{"compound": "tetragonal Cu2HgO4", "space_group": "I41/amd", "method": "r2SCAN meta-GGA", "lattice constant a [Å]": 5.452, "lattice constant c [Å]": 11.73}
{"compound": "monoclinic Li5GaS4", "space_group": "P21/m", "system": "I replacing S (site 1 of 3), 1 of 16 replaced", "method": "HSE06 hybrid DFT", "lattice constant a [Å]": 6.434, "lattice constant b [Å]": 7.841, "lattice constant c [Å]": 6.910, "mean distance from the doped site to its 7 nearest neighbours [Å]": 2.839, "change in volume per atom [%]": 4.264}
{"compound": "hexagonal Ti4AlN3", "space_group": "P63/mmc", "system": "Pb replacing Ti (6-fold site), 4.17% Pb doping", "method": "r2SCAN meta-GGA", "lattice constant a [Å]": 3.007, "lattice constant c [Å]": 23.71, "mean distance from the doped site to its 6 nearest neighbours [Å]": 2.376, "change in volume per atom [%]": 3.145}
{"compound": "orthorhombic Ca2CoNiN2", "space_group": "Pmmm", "method": "r2SCAN meta-GGA", "remark": "doubtful: the cells may be in different spin or electronic states, so their differences needn't come from the stated change", "lattice constant a [Å]": 3.486, "lattice constant b [Å]": 3.520, "lattice constant c [Å]": 7.100}
{"compound": "TaSn4Se10", "space_group": "P-3m1", "system": "As substituting for Se (site 2 of 5), 1 in 30", "method": "r2SCAN+D3(BJ)", "lattice constant a [Å]": 3.753, "lattice constant c [Å]": 31.22, "mean distance from the doped site to its 3 nearest neighbours [Å]": 2.691, "change in volume per atom [%]": -0.216}
{"compound": "tetragonal BaZrO3", "space_group": "I4/mcm", "system": "Pd replacing Zr, 1 of 6 replaced", "method": "DFT (PBEsol)", "lattice constant a [Å]": 5.847, "lattice constant c [Å]": 8.308, "mean distance from the doped site to its 6 nearest neighbours [Å]": 2.025, "change in volume per atom [%]": -2.553}
{"compound": "hexagonal ScFe6Ge6", "space_group": "P6/mmm", "method": "r2SCAN meta-GGA", "remark": "not the ground state", "lattice constant a [Å]": 5.057, "lattice constant c [Å]": 8.138, "density [g/cm³]": 7.516, "mean distance to the nearest neighbour [Å]": 2.531, "shortest distance between two atoms [Å]": 2.497, "observed": "a = 5.051, c = 8.04 Å (300 K, powder neutron diffraction)"}
{"compound": "orthorhombic SrCuO2", "method": "r2SCAN meta-GGA", "lattice constant a [Å]": 3.597, "lattice constant b [Å]": 16.12, "lattice constant c [Å]": 3.931, "observed": "a = 3.577, b = 16.342, c = 3.918 Å (orthorhombic zigzag-chain, single crystal, Cmcm setting, on the paper's own axes)"}
{"compound": "orthorhombic EuMg2Si2", "space_group": "Fmmm", "method": "DFT (PBEsol)", "lattice constant a [Å]": 6.069, "lattice constant b [Å]": 6.073, "lattice constant c [Å]": 11.27, "density [g/cm³]": 4.104, "mean distance to the nearest neighbour [Å]": 2.676, "mean distance from Si to its 5 nearest neighbours [Å]": 2.632}
{"compound": "tetragonal Nb7Ru", "space_group": "I4/mmm", "method": "r2SCAN meta-GGA", "lattice constant a [Å]": 4.603, "lattice constant c [Å]": 13.08, "density [g/cm³]": 9.005, "mean distance to the nearest neighbour [Å]": 2.807, "shortest distance between two atoms [Å]": 2.802}
{"compound": "kesterite Cu2ZnSnSe4", "space_group": "I-4", "system": "Pt substituting for Cu (site 1 of 2), 1 in 10", "method": "r2SCAN meta-GGA", "lattice constant a [Å]": 5.709, "lattice constant c [Å]": 11.42, "mean distance from the doped site to its 4 nearest neighbours [Å]": 2.468, "change in volume per atom [%]": 0.700}
{"compound": "hexagonal close-packed Ru", "system": "substitutional Ta impurity, 1 of 36 replaced", "method": "r2SCAN meta-GGA", "lattice constant a [Å]": 2.710, "lattice constant c [Å]": 4.277, "mean distance from the doped site to its 12 nearest neighbours [Å]": 2.709, "change in volume per atom [%]": 0.858}
{"compound": "tetragonal UBi2", "space_group": "P4/nmm", "system": "Mg replacing Bi (5-fold site), 12.5% Mg doping", "method": "DFT (PBEsol)", "remark": "not the ground state", "lattice constant a [Å]": 4.449, "lattice constant c [Å]": 8.654, "mean distance from the doped site to its 5 nearest neighbours [Å]": 3.207, "change in volume per atom [%]": 0.125}
{"compound": "Th2Fe17H3", "space_group": "R-3m", "system": "Ta substituting for Th, 1 in 4", "method": "DFT (PBEsol)", "remark": "doubtful", "lattice constant a [Å]": 8.280, "lattice constant c [Å]": 11.91, "mean distance from the doped site to its 3 nearest neighbours [Å]": 2.252, "change in volume per atom [%]": -4.936}
{"compound": "PtN2O2", "space_group": "R-3m", "system": "Ni substituting for Pt, 1 in 7", "method": "r2SCAN+rVV10", "lattice constant a [Å]": 3.093, "lattice constant c [Å]": 23.85, "mean distance from the doped site to its 6 nearest neighbours [Å]": 1.924, "change in volume per atom [%]": -1.594}
{"compound": "post-perovskite MgSiO3", "system": "Se replacing Mg, 25% Se doping", "method": "HSE06 hybrid DFT", "lattice constant a [Å]": 2.761, "lattice constant b [Å]": 10.21, "lattice constant c [Å]": 6.671, "mean distance from the doped site to its 8 nearest neighbours [Å]": 2.433, "change in volume per atom [%]": 11.90}
{"compound": "orthorhombic CuGeO3", "space_group": "Pmma", "system": "Bi replacing Ge, 12.5% Bi doping", "method": "r2SCAN+D3(BJ)", "remark": "not the ground state", "lattice constant a [Å]": 8.202, "lattice constant b [Å]": 2.986, "lattice constant c [Å]": 4.884, "mean distance from the doped site to its 4 nearest neighbours [Å]": 2.099, "change in volume per atom [%]": 1.911}
{"compound": "tetragonal BeCdSi2As4", "space_group": "I-4", "system": "Au replacing Cd, 1 of 4 replaced", "method": "r2SCAN meta-GGA", "lattice constant a [Å]": 5.550, "lattice constant c [Å]": 11.00, "mean distance from the doped site to its 4 nearest neighbours [Å]": 2.520, "change in volume per atom [%]": -0.915}
{"compound": "beta1-Cu3Al", "space_group": "Fm-3m", "system": "Zn replacing Cu (next to 8 Cu), 1 of 24 replaced", "method": "r2SCAN meta-GGA", "lattice constant a [Å]": 5.793, "mean distance from the doped site to its 8 nearest neighbours [Å]": 2.513, "change in volume per atom [%]": 0.561}
{"compound": "tetragonal Cu2GaAlS4", "space_group": "I-42m", "system": "Zn replacing Cu, 25% Zn doping", "method": "r2SCAN meta-GGA", "lattice constant a [Å]": 5.388, "lattice constant c [Å]": 10.56, "mean distance from the doped site to its 4 nearest neighbours [Å]": 2.339, "change in volume per atom [%]": 3.981}
{"compound": "Ba2Zn4In3Sn", "space_group": "P-4m2", "system": "Al substituting for Zn (site 2 of 3), 1 in 16", "method": "r2SCAN meta-GGA", "lattice constant a [Å]": 4.707, "lattice constant c [Å]": 11.53, "mean distance from the doped site to its 4 nearest neighbours [Å]": 2.806, "change in volume per atom [%]": 0.151}
{"compound": "tetragonal Co5Pd", "space_group": "P4/mmm", "system": "Cu replacing Co (site 3 of 3), 10% Cu doping", "method": "DFT (PBEsol)", "lattice constant a [Å]": 2.568, "lattice constant c [Å]": 10.25, "mean distance from the doped site to its 12 nearest neighbours [Å]": 2.497, "change in volume per atom [%]": 0.672}
{"compound": "WTiO4", "space_group": "Pmc21", "system": "F substituting for O (next to 2 W), 1 in 16", "method": "r2SCAN meta-GGA", "lattice constant a [Å]": 3.848, "lattice constant b [Å]": 9.317, "lattice constant c [Å]": 5.146, "mean distance from the doped site to its 2 nearest neighbours [Å]": 2.065, "change in volume per atom [%]": -4.987}
{"compound": "orthorhombic Nb2Ir3Co3", "space_group": "Amm2", "method": "r2SCAN meta-GGA", "lattice constant a [Å]": 4.316, "lattice constant b [Å]": 5.431, "lattice constant c [Å]": 9.408, "density [g/cm³]": 14.14, "mean distance to the nearest neighbour [Å]": 2.652, "mean distance from Nb to its 12 nearest neighbours [Å]": 2.704}
{"compound": "rhombohedral AgAl6", "space_group": "R-3m", "method": "r2SCAN meta-GGA", "lattice constant a [Å]": 2.854, "lattice constant c [Å]": 47.93, "density [g/cm³]": 3.975, "mean distance to the nearest neighbour [Å]": 2.813, "shortest distance between two atoms [Å]": 2.812}
{"compound": "monoclinic YCuW2O8", "space_group": "P2/c", "method": "r2SCAN meta-GGA", "lattice constant a [Å]": 4.983, "lattice constant b [Å]": 5.893, "lattice constant c [Å]": 10.89}
{"compound": "GeCr2VSe6", "space_group": "R3", "system": "Ti substituting for Cr (site 2 of 2), 1 in 8", "method": "r2SCAN meta-GGA", "lattice constant a [Å]": 6.482, "lattice constant c [Å]": 17.22, "mean distance from the doped site to its 6 nearest neighbours [Å]": 2.559, "change in volume per atom [%]": 0.515}
{"compound": "orthorhombic AgCu3Al12", "space_group": "Fmmm", "method": "r2SCAN meta-GGA", "lattice constant a [Å]": 5.585, "lattice constant b [Å]": 5.590, "lattice constant c [Å]": 30.78}
{"compound": "rhombohedral InGaZnO4", "space_group": "R3m", "system": "Ta replacing In, 1 of 4 replaced", "method": "r2SCAN meta-GGA", "lattice constant a [Å]": 3.330, "lattice constant c [Å]": 25.87, "mean distance from the doped site to its 6 nearest neighbours [Å]": 2.033, "change in volume per atom [%]": 1.594}
{"compound": "tetragonal Hf5MnFe4", "space_group": "P4/mmm", "method": "DFT (PBEsol)", "lattice constant a [Å]": 3.101, "lattice constant c [Å]": 15.53, "density [g/cm³]": 13.02, "mean distance to the nearest neighbour [Å]": 2.675, "shortest distance between two atoms [Å]": 2.662}
{"compound": "Ruddlesden-Popper Sr2TiO4", "space_group": "I4/mmm", "system": "Ta substituting for Ti, 1 in 9", "method": "r2SCAN meta-GGA", "lattice constant a [Å]": 3.908, "lattice constant c [Å]": 12.57, "mean distance from the doped site to its 6 nearest neighbours [Å]": 1.974, "change in volume per atom [%]": 0.945}
{"compound": "tetragonal ScAgSe2", "space_group": "P-421m", "system": "Cl replacing Se, 1 of 16 replaced", "method": "r2SCAN meta-GGA", "lattice constant a [Å]": 6.636, "lattice constant c [Å]": 3.995, "mean distance from the doped site to its 5 nearest neighbours [Å]": 2.895, "change in volume per atom [%]": 0.299}